Al3Ga4P3As4 (R3m, No. 160), neutral phosphorus interstitial (P_i), 42-atom cell
functional: HSE06 hybrid DFT
calculated energy gap between occupied and unoccupied states: 0.000 eV

Y2BaO4 (Fd-3m, No. 227)
functional: r2SCAN meta-GGA
conduction-band effective mass: 0.47 m_0

MgLa2Zn (P4/mmm), (110) surface, 10.7 Å film
functional: vdW-DF-cx
calculated energy band gap: 0.00 eV

AuTa4SiC2 (P-6m2, No. 187), (11-20) facet, 4.8 Å film
functional: SOGGA
workfunction: 4.18 eV

AlB2-type TbB2
functional: MGGAC
magnetization M: 2.14 μB/atom

monoclinic ScOF (P21/c, No. 14)
functional: DFT (PBEsol)
V/N: 11.4 Å^3/atom
lab value: volume = 11.46 Å³/atom (diffraction)

In6Pt4Ba (I-42m, No. 121)
functional: HSE12
calculated energy band gap: 0.00 eV

Ga3AlS6 (Cm, No. 8)
functional: r2SCAN meta-GGA
V/N: 24.3 Å^3/atom

MoTiW2Se8 (Cm, No. 8)
functional: r2SCAN+D3(BJ)
lattice parameter a: 26.44 Å
unit-cell parameter b: 3.328 Å
lattice parameter c: 5.811 Å

Al4CuRu (I4/mmm, No. 139), ruthenium-site cobalt (Co_Ru), 1 in 4
functional: HSE06 hybrid DFT
average DOS within approximately ±0.4 eV of the Fermi level: 0.354 states/eV per atom

CoMg (Fd-3m, No. 227), neutral cobalt-on-magnesium antisite defect (Co_Mg), 24-atom cell, Co-rich
functional: DFT-LDA
remark: doubtful: it includes the strain energy of another functional's geometry
formation energy E_f: 1.37 eV

RuMoHf2 (P4/mmm, No. 123), (1 1 0) facet, 9.1 Å film
functional: r2SCAN+SOC
average DOS within approximately ±0.2 eV of the Fermi level: 1.109 states/eV per atom

LiAlSe2 (Pna21), (010) surface, 4.1 Å film
functional: DFT (PBEsol)
surface energy γ: 0.28 J m-2

Heusler HfPd2Sn (Fm-3m), (110) surface, 6.9 Å film
functional: HISS
workfunction: 4.38 eV

HfW2O8 (P-3m1), sheet, 1 layer
functional: r2SCAN+D3(BJ)
ionization energy: 9.33 eV

Ge3Si (I-42d, No. 122), (1 1 0) facet, 7.9 Å film, hydrogen-capped
functional: r2SCAN meta-GGA
calculated direct gap Eg,dir: 1.472 eV

Au2Ti (I4/mmm, No. 139), titanium-site magnesium (Mg_Ti), 1 in 9
functional: r2SCAN meta-GGA
average DOS within approximately ±0.4 eV of the Fermi level: 0.495 states/eV per atom
spin polarization near EF: 25.70 %
M_tot per cell: 2.634 μB
largest local magnetic moment (spin contribution): 0.581 μB

In2RaP2 (P63/mmc, No. 194), indium-site cadmium (Cd_In), 1 in 12
functional: CAM-B3LYP
remark: doubtful
M_tot per cell: 0.500 μB
largest local magnetic moment (spin contribution): 0.122 μB

Sc4Te3Se3 (C2)
functional: SevenNet-l3i5+D3(BJ) (machine-learned potential)
incompressibility: 59 GPa

Pt2ScY (Fm-3m, No. 225)
functional: PET-OMat-S (machine-learned potential)
formation energy per atom: -1.18 eV atom⁻¹

Hf2PtS6 (P-3m1), neutral Hf vacancy, 36-atom cell
functional: DSH
remark: doubtful
M_tot per cell: 0.500 μB
largest local magnetic moment (spin contribution): 0.343 μB

tetradymite-type Sb2SeTe2, antimony-site molybdenum (Mo_Sb), 1 in 14
functional: r2SCAN meta-GGA
M_tot per cell: 3 μB
largest local magnetic moment (spin contribution): 2.240 μB

ZnLiNaTe2 (P3m1, No. 156), (11-20) facet, 8.8 Å film
functional: r2SCAN+SOC
E_vac − E_CBM: 2.89 eV

AgAu2Sr5 (Fmmm, No. 69), gold-site indium (In_Au), 1 in 8
functional: r2SCAN meta-GGA
substitutional energy: 0.97 eV

Pd4LaCaGe2 (P-6m2, No. 187), (11-20) facet, 4.3 Å film
functional: DFT (PBEsol)
average DOS within approximately ±0.2 eV of the Fermi level: 0.558 states/eV per atom

Al3CuPd2La3 (P31m, No. 157), lanthanum-site yttrium (Y_La), 1 in 9
functional: r2SCAN meta-GGA
remark: doubtful: it includes the strain energy of another functional's geometry
substitutional energy: -0.16 eV

Ag8Ge (I4/mmm, No. 139)
functional: HSE06 hybrid DFT
calculated energy band gap: 0.00 eV

MgSc2MnO6 (R-3), Cu substituting for Mg, 1 in 4
functional: DFT (PBEsol)
remark: doubtful
M_tot per cell: 11 μB
largest local magnetic moment (spin contribution): 2.507 μB

Sn2Au (C2/c, No. 15), tin-site aluminum (Al_Sn), 1 in 16
functional: TM
average DOS within approximately ±0.4 eV of the Fermi level: 0.436 states/eV per atom

Al3V5 (I4/mmm, No. 139), (1 0 0) facet, 3.7 Å film
functional: r2SCAN+D3(BJ)-ATM
surface energy γ: 2.39 J m-2

Mn2As2O7 (C2/m, No. 12), (1 1 0) facet, 15.7 Å film
functional: HLE17
remark: not the ground state
largest local magnetic moment (spin contribution): 4.682 μB

AlBNP (P3m1), (11-20) surface, 7.9 Å film
functional: WC
E_vac − E_CBM: 3.47 eV